First-principles data

At the mBJ level, Mg₆TeSO₁₂ in R-3 shows a calculated bandgap energy of 4.87 eV.

At the SevenNet-l3i5 (machine-learned potential) level, Lu₃In₂As₅ in C2/m shows an E_f of -0.83 eV atom⁻¹.

At the SevenNet-l3i5 (machine-learned potential) level, gamma′-GaNi₃ shows a V/N of 11.4 Å3/atom.

At the PBE level, BST50 in Fm-3m (+0.5% uniaxial strain along [110]) shows a ΔE vs. the undeformed cell of 0.246 meV per atom and a stress along the uniaxial loading direction (positive for tension) of 1.353 GPa.

At the PBEsol level, CuZn₃Sn₂ in Pmm2 (+1% biaxial strain in the (100) plane) (remark: doubtful) shows a ΔE vs. the undeformed cell of 1.200 meV per atom.

As measured, GaAlO3 (alloy, R-3c) has a band gap of 6.45 eV (film, XPS energy-loss onset). According to PBE+D3(BJ), GaAlO₃ in Cm (-1% biaxial strain in the (001) plane) has a calculated minimum direct energy gap of 3.462 eV.

At the PET-OMat-S (machine-learned potential) level, Zn₄S₂SeTe in P3m1 shows a C44 of 22.52 GPa.

When FeGe (B20, P213) is measured, the saturation moment per atom is 0.5 μB (bulk, field-saturated helimagnet). According to AM05, B35 iron germanide has a total magnetic moment per atom of 0.64 μB per atom.

At the PBEsol level, AlGa₃N₄ in P3m1 (-1.5% uniaxial strain along [11-20]) (remark: without LO-TO splitting) shows a highest Γ-point phonon frequency of 761 1/cm.

According to PBE0@PBE, thortveitite-type magnesium pyroarsenate (+2% biaxial strain in the (001) plane, other dimensions held) has a calculated minimum direct energy gap of 5.478 eV.

At the PBEsol level, InGa in C2/m shows a crystal density of 6.902 g/cm3.

According to PBEsol, Sr₃InNbO₇ in I4mm has a V/N of 14.3 Å3/atom.

According to PBEsol, Ti5CN4 in C2/m has a V/N of 9.4 Å3/atom.

At the PBEsol level, layered lithium nickel oxide (-1.6% biaxial strain in the (0001) plane) shows an ε⊥ (normal to the (0001) plane) of 1.160 %.

According to rigid-ion Morse (force field), thortveitite-type scandium disilicate (-2% biaxial strain in the (001) plane) has a ΔE vs. the undeformed cell of 7.256 meV per atom and an average in-plane normal stress (+ tensile, − compressive) of -5.134 GPa.

At the GFN1-xTB (tight binding) level, TaSi₅C₃Ge₃ in P3m1 shows a density of electronic states g(E) within roughly 0.4 eV on either side of the Fermi level of 0.360 states/eV per atom.

According to PBE, RhCo in R-3m (-1% uniaxial strain along [11-20]) has a density of electronic states g(E) within roughly 0.2 eV on either side of the Fermi level of 1.474 states/eV per atom, a Fermi-surface average of vF of 3.475 10⁵ m/s, a spin polarization P close to the Fermi level of -31.13 %, a maximum atom-resolved spin moment of 1.897 μB, a ΔE vs. the undeformed cell of 1.234 meV per atom and a stress along the uniaxial loading direction (positive for tension) of -3.209 GPa.

At the PBE level, a sheet of VCrCl₆ (+1% uniaxial strain in its plane, at right angles to a shortest lattice vector, other dimensions held) (remark: doubtful: the cells may differ in a second way, such as a distortion that only some of them made, so their differences needn't come from the stated change) shows a ΔE vs. the undeformed cell of -3.905 meV per atom and a 2D uniaxial stress σ (positive in tension) of 0.149 N/m.

At the PBEsol level, SrCaO₂ in R-3m (-1.2% uniaxial strain along [0001]) shows an effective mass of electrons of 0.53 m_e.

According to GLLB-SC, ScTlMo₂O₈ in P-3m1 (+2.4% uniaxial strain along [0001]) has a calculated minimum direct energy gap of 5.624 eV.

At the PBEsol level, InAlSb2 in P-4m2 (+2.4% uniaxial strain along [001], other dimensions held) (remark: without LO-TO splitting) shows a highest Γ-point phonon frequency of 304 1/cm.

At the PBEsol level, RuPdSi₂ in P2₁ shows an average of the 13 shortest interatomic distances from the Ru site of 2.703 Å.

According to optB88-vdW, TiGe₂O₆ in C2 (+3% uniaxial strain along [001], other dimensions held) (remark: doubtful) has a hole eff. mass (directional harmonic avg.) of 4.517 m_e.

At the LAK level, Sn2PbSi in Pmm2 (+0.75% biaxial strain in the (001) plane) shows a V/N of 35.1 Å3/atom.